Calculated properties

* CdI2-type iridium ditelluride: r2SCAN+D4 volume 24.4 Å³ per atom; vs experimental value: IrTe2 (C2): volume 23.77 Å³/atom (100 K, diffraction)
* MgNNi in No. 187: a learned potential, Reuss's bound at 300 K, on a structure that the potential relaxed and DFT didn't Reuss bulk modulus at 300 K by a learned potential 94.1 GPa
* MgHf3S6 in C2/m, wavelength: 633, thickness: 10: PBEsol, from the optical spectrum plasma energy of the free electrons 3.94 eV
* AcClN2Sr2 in No. 164: r2SCAN (remark: without LO-TO splitting) highest zone-center phonon 453 cm⁻¹
* CuLuS2 in No. 62: a calculation of effective masses (r2SCAN on HSE06's structure, without spin-orbit coupling) mean hole mass 1.39 mₑ, density-of-states mass of the electrons 1.82 mₑ, electron mass in the lightest direction 0.31 mₑ, electron mass in the heaviest direction 3.12 mₑ, electrons' distance to the next band at their edge 0.26 eV, density-of-states mass of the holes 1.96 mₑ
* tin monoselenide in No. 107: r2SCAN+rVV10 formation energy -0.44 eV per atom; vs experimental value: SnSe (Pnma): formation enthalpy -91 kJ/mol (298 K, thermochemical tables)
* BaKSb in No. 189: a calculation of effective masses (r2SCAN on HSE06's structure, without spin-orbit coupling) mean hole mass 0.508 mₑ, density-of-states mass of the electrons 0.372 mₑ, electron mass in the lightest direction 0.179 mₑ, electron mass in the heaviest direction 0.611 mₑ, electrons' distance to the next band at their edge 0.74 eV, density-of-states mass of the holes 0.932 mₑ
* lanthanum hexaboride in No. 221: r2SCAN density 4.73 g/cm³, energy above competing phases -181 meV/atom, states at Fermi level 0.12 per eV per atom; vs experimental value: density 4.72 g/cm³ (cubic, CsCl type)
* CdGeLi2 in No. 216: r2SCAN formation energy -0.33 eV per atom
* KSb2Zn2 in No. 139: r2SCAN volume 27.7 Å³ per atom
* B2H2Na2O5 in No. 13: r2SCAN, on the structure from HSE06, of the electrons alone, at long wavelengths refractive index in r2SCAN 1.522, birefringence in r2SCAN 0.167
* CsFNaO3P in No. 11: HSE06 calculated least direct gap 6.36 eV
* A15 SnZr3: PBEsol formation energy -0.42 eV per atom
* molybdenum(VI) dichloride dioxide in No. 33: r2SCAN formation energy -1.63 eV per atom; vs experimental value: MoO2Cl2 (phase not stated): formation enthalpy -1.5 eV/atom
* Na2CdGeO4 in Pc: r2SCAN volume 14.6 Å³ per atom
* L10 PtZn in P4/mmm, element: Zn: PET-OMAD, harmonic (on a structure that the potential relaxed and DFT didn't) lowest optical phonon at Γ (negative if imaginary) by a learned potential 157 cm⁻¹, highest phonon at Γ without the LO shift by a learned potential 201 cm⁻¹, lowest phonon among the waves that double the cell (negative if imaginary) by a learned potential 52 cm⁻¹, most imaginary phonon (negative, or 0 if there is none) by a learned potential 0 cm⁻¹, top of the phonon spectrum by a learned potential 217 cm⁻¹, mean phonon frequency by a learned potential 137 cm⁻¹
* B2F7Rb in No. 1: r2SCAN+rVV10 static dielectric constant 4.4
* Ba3GeHf3S10 in No. 2: a learned potential, harmonic, on a structure that the potential relaxed and DFT didn't lowest optical phonon at Γ (negative if imaginary) by a learned potential 26 cm⁻¹, highest phonon at Γ without the LO shift by a learned potential 448 cm⁻¹, lowest phonon among the waves that double the cell (negative if imaginary) by a learned potential 16 cm⁻¹, most imaginary phonon (negative, or 0 if there is none) by a learned potential 0 cm⁻¹, top of the phonon spectrum by a learned potential 448 cm⁻¹, mean phonon frequency by a learned potential 172 cm⁻¹
* AlAuZr in No. 216: PBEsol, fully quasi-harmonic mean linear thermal expansion at 300 K in the full quasi-harmonic approximation by PBEsol 7.8 10⁻⁶/K
* Ba3Cl2O5Sc2 in No. 139: HSE06 band gap by HSE06 5.20 eV
* RbTlO2 in R-3m: HSE06 calculated band gap 2.08 eV
* CsPO3 in P21/c: HSE06 calculated least direct gap 7.31 eV
* AlCaLi in No. 62, wavelength: 350, thickness: 10: PBEsol, for the best-conducting or the mean polarisation (remark: above a zero of ε1 at 0.45 eV that is too damped to count) energy of the lowest plasmon for the best-conducting or the mean polarisation 10.82 eV
* Cl3CsIn in No. 225: HSE06 calculated band gap 1.97 eV; vs experimental value: Cl3CsIn (charge-ordered distorted double perovskite, I4/m): optical gap 2.9 eV (300 K, optical absorbance in diamond anvil cell)
* CaTa2N4 in Pnma: r2SCAN magnetic moment 0.00 μB per atom
* IrN2Zr2 in No. 139: r2SCAN density 10.56 g/cm³, energy above competing phases -5 meV/atom, cohesive energy 7.20 eV/atom, states at Fermi level 0.35 per eV per atom
* FeB-type thorium monosilicide: linear response in PBEsol electron-phonon coupling λ 0.41
* CrB-type PtTh: r2SCAN, from the Fermi surface mean plasma frequency 5.05 eV
* Cu4GaLa in No. 65: r2SCAN density 7.95 g/cm³, energy above competing phases 8 meV/atom, cohesive energy 4.00 eV/atom, states at Fermi level 0.49 per eV per atom
* Al5Ga4K3 in No. 119: r2SCAN magnetic moment 0.00 μB per atom
* BiF2RbS in No. 12: r2SCAN+rVV10 volume 22.2 Å³ per atom
* Sc3IF8 in P4/mmm: r2SCAN calculated band gap 2.44 eV